Relaxed structures from a DFT study of C on Cd's site in CdTe (F-43m)

They can include metastable forms and reference structures, such as a clean host or a free molecule. Learned potentials proposed many of the starting structures, and made any amorphous part.

A periodic cell (CCd26Te27, charge -2, net moment 2 μB), relaxed in HSE06 with forces of up to 0.15 eV/Å left:
54
Lattice="9.7754 0 -9.7754 0 9.7754 -9.7754 9.7754 9.7754 0" pbc="T T T"
Cd 16.407 16.385 -19.504
Cd 12.954 13 -19.419
Te 11.242 11.249 -18.099
Te 18.045 18.092 -18.043
Te 14.682 14.688 -17.926
Cd 9.893 12.971 -16.378
Cd 9.686 6.65 -16.32
Cd 12.974 9.957 -16.347
Cd 13.056 16.284 -16.25
Cd 16.323 19.484 -16.313
Cd 16.27 13.082 -16.241
Te 11.424 8.195 -14.675
Te 8.148 11.433 -14.688
Te 14.718 11.374 -14.606
Te 11.385 14.66 -14.649
Te 17.94 14.701 -14.635
Te 14.651 17.957 -14.621
Cd 6.526 6.556 -13.004
Cd 13.055 6.611 -12.999
Cd 9.787 9.835 -13.049
Cd 13.078 13.076 -13.05
Cd 9.678 3.271 -12.896
Cd 9.791 16.352 -12.941
Cd 16.479 9.908 -12.847
Te 11.443 4.923 -11.382
Te 8.17 8.187 -11.379
Te 14.715 8.197 -11.37
Te 4.863 11.444 -11.386
Te 11.435 11.429 -11.388
Te 8.136 14.64 -11.397
Te 14.69 14.676 -11.368
Te 11.356 18.02 -11.325
Te 18.171 11.306 -11.156
C 9.207 17.928 -10.502
Cd 6.646 3.241 -9.847
Cd 3.251 6.596 -9.807
Cd 6.505 9.83 -9.761
Cd 9.796 13.075 -9.757
Cd 9.805 6.542 -9.742
Cd 13.097 9.837 -9.73
Te 8.168 4.914 -8.107
Te 4.882 8.194 -8.117
Te 11.44 8.18 -8.111
Te 8.155 11.436 -8.114
Te 14.707 11.476 -8.11
Te 11.388 14.742 -8.136
Cd 3.26 3.346 -6.523
Cd 6.554 6.6 -6.494
Cd 9.813 9.831 -6.468
Te 4.902 4.947 -4.868
Te 11.398 11.507 -4.858
Te 8.18 8.196 -4.843
Cd 6.518 3.264 -3.258
Cd 3.214 0.033 -3.247

A periodic cell (CCd26Te27, charge +2), relaxed in DD-RSH-CAM with forces of up to 0.11 eV/Å left:
54
Lattice="9.7754 0 -9.7754 0 9.7754 -9.7754 9.7754 9.7754 0" pbc="T T T"
Te 11.068 11.076 -18.249
Te 18.237 18.24 -18.244
Te 14.665 14.656 -17.956
Cd 16.275 13.048 -16.276
Cd 13.048 16.277 -16.279
Te 14.662 11.36 -14.663
Te 11.372 14.662 -14.654
Te 17.952 14.66 -14.671
Te 14.663 17.943 -14.665
Te 11.393 8.156 -14.647
Te 8.159 11.388 -14.634
Cd 9.779 9.774 -12.982
Cd 13.051 13.048 -13.047
Cd 16.279 16.279 -13.044
Te 11.393 4.906 -11.391
Te 8.129 8.126 -11.42
Te 14.649 8.156 -11.397
Te 4.913 11.387 -11.384
Te 11.416 11.413 -11.418
Te 8.161 14.641 -11.391
Te 14.66 14.656 -11.37
Te 18.255 11.073 -11.076
Te 11.09 18.242 -11.082
Cd 9.775 6.574 -9.774
Cd 6.569 9.774 -9.766
Cd 12.983 9.772 -9.782
Cd 9.776 12.99 -9.774
C 9.775 19.526 -9.776
Cd 6.548 3.23 -9.696
Cd 3.228 6.552 -9.701
Te 8.156 4.906 -8.159
Te 4.902 8.158 -8.152
Te 14.635 11.385 -8.167
Te 11.39 14.637 -8.159
Te 11.42 8.125 -8.131
Te 8.134 11.413 -8.131
Cd 0.068 6.559 -6.554
Cd 3.209 9.724 -6.562
Cd 9.772 9.771 -6.565
Cd 6.534 0.093 -6.534
Cd 9.691 3.244 -6.531
Cd 3.271 3.276 -6.511
Cd 6.508 6.519 -6.505
Te 4.887 4.883 -4.886
Te 8.157 8.153 -4.902
Te 11.39 11.387 -4.918
Cd 6.51 3.278 -3.259
Cd 3.269 6.52 -3.266
Cd 3.247 0.094 -3.243
Cd 0.086 3.241 -3.24
Cd 9.716 6.567 -3.21
Cd 6.569 9.724 -3.21
Cd 3.227 3.23 -0.075
Cd 6.553 6.557 -0.066

A periodic cell (CCd26Te27, charge +1, net moment 1 μB), relaxed in DD-RSH-CAM:
54
Lattice="9.7754 0 -9.7754 0 9.7754 -9.7754 9.7754 9.7754 0" pbc="T T T"
Cd 16.353 16.36 -19.538
Te 11.101 11.126 -18.225
Te 18.168 18.202 -18.152
Te 14.66 14.644 -17.95
Cd 9.782 6.585 -16.335
Cd 16.277 13.051 -16.259
Cd 13.05 16.276 -16.277
Te 11.395 8.159 -14.655
Te 14.669 11.347 -14.657
Te 11.378 14.644 -14.665
Te 14.671 17.928 -14.655
Te 8.149 11.401 -14.643
Te 17.963 14.647 -14.646
Cd 13.053 6.545 -13.034
Cd 9.785 9.796 -12.998
Cd 13.068 13.051 -13.048
Cd 16.296 16.277 -13.03
Cd 9.794 16.362 -12.969
Te 11.404 4.914 -11.393
Te 8.139 8.146 -11.409
Te 14.672 8.16 -11.38
Te 4.908 11.402 -11.4
Te 11.421 11.425 -11.406
Te 14.68 14.646 -11.361
Te 8.167 14.683 -11.385
Te 11.179 18.202 -11.154
Te 18.233 11.135 -11.09
Cd 3.219 6.584 -9.765
Cd 9.781 6.57 -9.768
C 0.004 9.768 -9.77
Cd 6.553 9.798 -9.763
Cd 13.012 9.792 -9.768
Cd 9.783 13.031 -9.768
Cd 6.577 3.215 -9.711
Te 4.897 8.161 -8.153
Te 11.398 14.681 -8.152
Te 8.158 4.913 -8.144
Te 11.424 8.141 -8.126
Te 8.147 11.425 -8.127
Te 14.655 11.399 -8.136
Cd 9.727 3.217 -6.561
Cd 3.191 9.757 -6.583
Cd 6.557 0.028 -6.541
Cd 3.263 3.297 -6.511
Cd 6.518 6.546 -6.495
Cd 9.783 9.792 -6.534
Te 4.894 4.901 -4.881
Te 8.173 8.158 -4.876
Te 11.415 11.4 -4.893
Cd 3.236 0.028 -3.217
Cd 0.061 3.215 -3.198
Cd 6.528 3.299 -3.246
Cd 6.602 9.761 -3.175
Cd 3.211 3.216 -0.048

A periodic cell (CCd26Te27), relaxed in DD-RSH-CAM:
54
Lattice="9.7754 0 -9.7754 0 9.7754 -9.7754 9.7754 9.7754 0" pbc="T T T"
Cd 16.36 16.371 -19.485
Te 11.128 11.173 -18.2
Te 18.086 18.154 -18.058
Te 14.649 14.635 -17.95
Cd 12.945 9.802 -16.38
Cd 6.547 9.765 -16.31
Cd 16.273 13.054 -16.258
Cd 13.045 16.272 -16.28
Cd 19.51 16.368 -16.332
Te 11.399 8.158 -14.667
Te 14.669 11.343 -14.657
Te 8.141 11.409 -14.651
Te 11.376 14.633 -14.679
Te 14.67 17.913 -14.655
Te 17.96 14.637 -14.635
Cd 13.068 13.053 -13.053
Cd 6.524 6.501 -13.026
Cd 13.056 6.554 -13.035
Cd 3.245 9.767 -12.999
Cd 9.785 9.799 -13.019
Cd 9.848 16.373 -12.965
Cd 16.398 9.808 -12.928
Te 11.411 4.91 -11.402
Te 8.145 8.152 -11.404
Te 14.688 8.157 -11.382
Te 4.902 11.413 -11.406
Te 11.418 11.423 -11.405
Te 14.69 14.637 -11.366
Te 8.17 14.707 -11.384
Te 11.274 18.154 -11.235
Te 18.204 11.191 -11.116
Cd 9.782 6.55 -9.768
Cd 3.222 6.591 -9.812
Cd 6.532 9.799 -9.763
Cd 13.032 9.793 -9.771
Cd 9.784 13.049 -9.767
C 9.774 19.51 -9.776
Cd 6.592 3.201 -9.75
Te 11.398 14.703 -8.151
Te 8.148 4.909 -8.138
Te 11.418 8.147 -8.13
Te 4.886 8.158 -8.148
Te 8.148 11.423 -8.13
Te 14.662 11.407 -8.132
Cd 9.76 3.197 -6.586
Cd 3.25 3.296 -6.523
Cd 6.519 6.555 -6.491
Cd 9.781 9.794 -6.514
Te 4.892 4.897 -4.883
Te 8.172 8.156 -4.859
Te 11.419 11.408 -4.883
Cd 0.023 3.2 -3.178
Cd 6.54 3.306 -3.236
Cd 3.189 3.2 -0.013

A periodic cell (CCd26Te27, charge -1, net moment 1 μB), relaxed in DD-RSH-CAM with forces of up to 0.11 eV/Å left:
54
Lattice="9.7754 0 -9.7754 0 9.7754 -9.7754 9.7754 9.7754 0" pbc="T T T"
Cd 12.984 12.976 -19.389
Te 11.237 11.241 -18.091
Te 17.994 18.108 -18.125
Te 14.691 14.665 -17.878
Cd 9.722 6.654 -16.359
Cd 6.6 9.773 -16.289
Cd 12.982 9.946 -16.35
Cd 9.947 12.983 -16.343
Cd 16.346 13.088 -16.22
Cd 13.098 16.329 -16.233
Te 11.407 8.203 -14.688
Te 8.18 11.463 -14.664
Te 14.7 11.418 -14.628
Te 11.453 14.672 -14.633
Te 18.025 14.667 -14.599
Te 14.739 17.943 -14.604
Cd 6.58 6.509 -12.985
Cd 12.981 6.537 -13.042
Cd 9.788 9.827 -13.031
Cd 16.345 9.81 -12.973
Cd 13.108 13.088 -12.984
Cd 9.832 16.348 -13.015
Cd 9.802 3.16 -12.905
Cd 3.272 9.746 -12.948
Te 11.435 4.866 -11.35
Te 14.64 8.145 -11.413
Te 8.187 8.177 -11.366
Te 11.426 11.442 -11.386
Te 4.89 11.456 -11.374
Te 8.141 14.707 -11.412
Te 14.74 14.667 -11.315
Te 11.223 18.102 -11.311
Te 18.116 11.112 -11.185
Cd 3.217 6.647 -9.837
Cd 6.522 9.825 -9.761
Cd 13.048 9.8 -9.759
Cd 9.772 13.091 -9.776
Cd 6.636 3.174 -9.74
Cd 9.8 6.523 -9.741
Cd 16.292 6.566 -9.736
Te 11.395 14.735 -8.163
Te 8.195 4.87 -8.101
Te 11.439 8.149 -8.108
Te 4.872 8.199 -8.138
Te 8.168 11.438 -8.123
Te 14.672 11.408 -8.11
Cd 6.51 6.542 -6.548
Cd 9.79 9.798 -6.492
Cd 13 13.077 -6.535
Te 4.868 4.914 -4.9
Te 8.143 8.146 -4.89
Te 11.44 11.395 -4.862
Cd 6.512 3.3 -3.263
C 9.157 9.105 -0.603

A periodic cell (CCd26Te27, charge -2, net moment 2 μB), relaxed in DD-RSH-CAM with forces of up to 0.15 eV/Å left:
54
Lattice="9.7754 0 -9.7754 0 9.7754 -9.7754 9.7754 9.7754 0" pbc="T T T"
Cd 16.414 16.395 -19.488
Cd 12.936 12.978 -19.425
Te 11.212 11.211 -18.128
Te 18.042 18.115 -18.031
Te 14.673 14.67 -17.934
Cd 12.96 9.954 -16.363
Cd 9.889 12.951 -16.398
Cd 9.676 6.65 -16.313
Cd 13.057 16.264 -16.253
Cd 16.313 19.497 -16.306
Cd 16.257 13.077 -16.226
Te 11.423 8.191 -14.672
Te 8.144 11.433 -14.686
Te 11.379 14.642 -14.661
Te 14.719 11.347 -14.604
Te 17.942 14.693 -14.63
Te 14.653 17.948 -14.626
Cd 13.093 13.071 -13.064
Cd 6.532 6.558 -12.999
Cd 13.055 6.612 -12.994
Cd 9.788 9.834 -13.048
Cd 9.701 3.255 -12.905
Cd 9.8 16.356 -12.938
Cd 16.509 9.913 -12.816
Te 11.443 4.928 -11.384
Te 8.175 8.188 -11.375
Te 14.721 8.196 -11.369
Te 4.864 11.444 -11.394
Te 11.438 11.434 -11.392
Te 8.137 14.645 -11.393
Te 14.697 14.67 -11.367
Te 11.348 18.043 -11.328
Te 18.201 11.312 -11.127
C 9.181 17.952 -10.501
Cd 6.638 3.227 -9.826
Cd 3.256 6.609 -9.827
Cd 6.508 9.833 -9.761
Cd 9.802 13.076 -9.753
Cd 9.813 6.55 -9.734
Cd 13.092 9.833 -9.742
Te 8.168 4.919 -8.107
Te 4.884 8.192 -8.12
Te 11.447 8.185 -8.104
Te 8.155 11.443 -8.111
Te 14.691 11.481 -8.106
Te 11.387 14.763 -8.142
Cd 3.254 3.374 -6.528
Cd 6.558 6.601 -6.495
Cd 9.806 9.831 -6.47
Te 4.903 4.955 -4.868
Te 11.41 11.511 -4.87
Te 8.178 8.199 -4.837
Cd 6.519 3.273 -3.259
Cd 12.994 9.803 -3.249
